{"compound": "O2Sr", "system": "(100) surface slab, around 10 Å in thickness", "method": "HISS", "IP [eV]": 5.82}
{"compound": "Sr2ZnPAs", "system": "(100) film, about 14 Å thick (on the ordered crystal's own axes)", "method": "PBEsol+D3(BJ)", "IP [eV]": 3.10}
{"compound": "AgGaP2S6", "space_group": "C2", "system": "2D form, 1L", "method": "r²SCAN", "IP [eV]": 6.05}
{"compound": "Ba2CaS3", "space_group": "Immm", "system": "(100) surface, 6.4 Å film", "method": "TASK", "IP [eV]": 3.48}
{"compound": "Se2Zr", "space_group": "Pca21", "system": "(100) surface plane, 13.3-Å-thick slab", "method": "r²SCAN", "IP [eV]": 4.35, "lab value": "Se2Zr (P-3m1): ionisation energy 6.12 eV (single crystal, (001) face, photoemission)"}
{"compound": "Cd3SSeTe", "space_group": "P63mc", "system": "(10-10) surface plane, 3.8-Å-thick slab", "method": "mBEEF", "IP [eV]": 5.56}
{"compound": "Ge2SeTe", "space_group": "Pmc21", "system": "2D form, 1L", "method": "LDA", "IP [eV]": 4.58}
{"compound": "Ag2GeK2S4", "space_group": "Fddd", "system": "(001) surface plane, 15.5-Å-thick slab", "method": "HSE12s", "IP [eV]": 5.62}